Simulation summary

Compound; measured; Method; Volume per atom [A^3/atom]
cubic Laves phase LuIr2; volume = 17.30 Å³/atom (diffraction); revPBE; 17.9